With PBE, we obtain for ZrN (P6_3/mmc) (shear strain of +1.5% between the [11-20] and [0001] directions) an electronic density of states near the Fermi level (within about 0.2 eV) of 0.274 states/eV per atom, a strain energy Es of 0.935 meV per atom and a σ_shear of 1.641 GPa. Calculations on NbV3Si3Ge (Pm) with PBEsol yield an electronic density of states near the Fermi level (within about 0.2 eV) of 0.556 states/eV per atom. Calculations on Ti4PtSi3 (Pm) (+3% strain along [001], no Poisson relaxation) with PBE yield an electronic density of states near the Fermi level (within about 0.2 eV) of 0.832 states/eV per atom, a strain energy Es of 7.648 meV per atom and a σ (uniaxial, tension positive) of 5.372 GPa. With LDA, we obtain for La2ScMo (Pmm2) an electronic density of states near the Fermi level (within about 0.2 eV) of 1.405 states/eV per atom. Calculations on Au (Im-3m) with optB88-vdW yield an electronic density of states near the Fermi level (within about 0.2 eV) of 0.279 states/eV per atom, an average Fermi velocity of 14.28 10⁵ m/s and an energy relative to the face-centred cubic (fcc) structure of 19.77 meV per atom. With PBE, we obtain for V2O5 (I4/mmm) an electronic density of states near the Fermi level (within about 0.2 eV) of 0.307 states/eV per atom. Calculations on Ni3Fe (Fm-3m) with PBE (remark: doubtful) yield an electronic density of states near the Fermi level (within about 0.2 eV) of 0.938 states/eV per atom and a spin polarisation near the Fermi level of -49.26 %. With AM05, we obtain for A15 V3Ge (Pm-3n) (remark: doubtful: the average over energy may be far from the value at the Fermi level itself, and can even change the other way) an electronic density of states near the Fermi level (within about 0.2 eV) of 1.512 states/eV per atom. Calculations on TiSeN2S (I-4m2) with PBE yield an electronic density of states near the Fermi level (within about 0.2 eV) of 0.680 states/eV per atom. With PBEsol, we obtain for cubic NbC an electronic density of states near the Fermi level (within about 0.2 eV) of 0.359 states/eV per atom, an average Fermi velocity of 8.171 10⁵ m/s, a VRH shear modulus G of 215.0 GPa, a Young's modulus (Voigt–Reuss–Hill average) of 527.5 GPa, an elastic modulus C11 of 717.5 GPa and an elastic modulus C12 of 123.9 GPa. Measurements on NbC (Fm-3m) find a shear modulus of 198 GPa (room-temperature experiment of Brown et al. 1966), a Young's modulus of 429 GPa (polycrystal, 300 K, nanoindentation), a C11 of 620 GPa (rock salt, single crystal) and a C12 of 200 GPa (rock salt, single crystal). With PBE, we obtain for TaW2Mo2C5 (P3m1) an electronic density of states near the Fermi level (within about 0.2 eV) of 0.287 states/eV per atom. Calculations on HfMoN2 (P-3m1) ((10-10) plane strained biaxially by -1%) with PW91 yield an electronic density of states near the Fermi level (within about 0.2 eV) of 0.291 states/eV per atom. Calculations on Ni2GeSi (P4/mmm) with LDA (remark: doubtful: it relaxed to a cell whose proportions differ from the given one's by over 8%) yield an electronic density of states near the Fermi level (within about 0.2 eV) of 0.431 states/eV per atom and an average Fermi velocity of 5.650 10⁵ m/s. With revPBE, we obtain for Ga2NAs (C2/m) an electronic density of states near the Fermi level (within about 0.2 eV) of 0.107 states/eV per atom. With PBEsol, we obtain for FeB-type TiSi (Pnma) (-1% uniaxial strain along [010]) an electronic density of states near the Fermi level (within about 0.2 eV) of 0.298 states/eV per atom. Calculations on LiTi3S6 (P-3m1) (+3% biaxial strain in (0001), no Poisson relaxation) with PBE+D3(BJ) yield an electronic density of states near the Fermi level (within about 0.2 eV) of 0.453 states/eV per atom, a strain energy Es of 16.89 meV per atom and a mean in-plane stress σ∥ (positive = tensile) of 5.006 GPa.